Simulation summary

DFT-r2SCAN predicts that MgZn2-type ScRu2 (+1.5% (10-10) biaxial strain) has a volume of 16.4 Å3/atom.

DFT-PBE gives tetragonal GeSi6C7 (I-4m2) (lattice fixed to that of SnSi6C7) a mean distance to the closest neighbouring atom of 1.934 angstrom and an average of the 4 shortest interatomic distances from the Ge site of 1.997 angstrom.

DFT-PBE predicts that rhombohedral LiBiTe2 (R3m) (remark: doubtful: it includes the strain energy of another functional's geometry) has a heat of formation of -0.38 eV per atom.

AM05 predicts that hexagonal MnB2 (P6/mmm) (-3% (0001) biaxial strain) has an electronic density of states near the Fermi level (within about 0.4 eV) of 0.296 states/eV per atom, a largest on-site spin moment of 2.029 Bohr magnetons, an E_strain of 26.50 meV per atom and an average in-plane stress (σ_xx + σ_yy)/2 (tensile > 0) of -19.36 GPa. Measurements on unstrained MnB2 (P6/mmm) find an ordered moment of 2.6 μB (for Mn, by neutron diffraction).

DFT-PBE gives rhombohedral ScAlO3 (R3c) ([1-100] axis strained uniaxially by -1%) a theoretical minimum direct band gap of 4.826 eV.

PET-OMAD-S (machine-learned potential) predicts that triclinic InAl2Sb3 (P1) ([001] axis strained uniaxially by +1.5%) has a volume of 31.0 Å3/atom.

optB88-vdW gives tetragonal Zr3HfO8 (P-4m2) (+1.5% (110) biaxial strain) a theoretical E_gap of 4.08 eV.

DFT-PBE predicts that Ga-I (external pressure of 8 GPa) has a first-shell Ga bond distance (max.) of 2.708 angstrom and a volume change of -11.32 %.

DFT-PBE predicts that wurtzite BP (P63mc) has a wavenumber of the lowest-lying optical phonon at the Brillouin zone centre (negative if imaginary) of 215.4 cm⁻¹.

PET-OMat-S+D3(BJ) (machine-learned potential) predicts that 4H-ZnS (P63mc) (-0.8% (0001) biaxial strain) (remark: without LO-TO splitting) has a highest Γ-point phonon frequency of 347 cm⁻¹. In the lab, unstrained ZnS (F-43m) shows a highest zone-centre phonon of 276.9 cm⁻¹ (inelastic neutron scattering at room temperature).

PBEsol+D3 gives tetragonal RbPb2I5 (I4/mcm) (external pressure of 6 GPa) a volume of 31.1 Å3/atom.

DFT-PBE predicts that orthorhombic ScCrB4 (Pbam) has a heat of formation of -0.71 eV per atom.

DFT (LDA) gives rhombohedral GeSi2C2 (R3m) ((0001) in-plane biaxial strain of +1.6%, no out-of-plane cell relaxation) an electronic density of states near the Fermi level (within about 0.2 eV) of 0.121 states/eV per atom.

PBE+D3(BJ) predicts that trigonal VAsCl (P3m1) has a heat of formation of -0.56 eV per atom.

GFN1-xTB (tight binding) gives rhombohedral AgCuCl2 (R3m) a bulk modulus K of 49 GPa.

WC predicts that a sheet of NiO (+2.4% uniaxial strain in its plane, at right angles to a shortest lattice vector) has an electronic density of states near the Fermi level (within about 0.2 eV) of 0.688 states/eV per atom, an electron spin polarization in an energy window around E_F of -39.69 % and a largest on-site spin moment of 0.868 Bohr magnetons.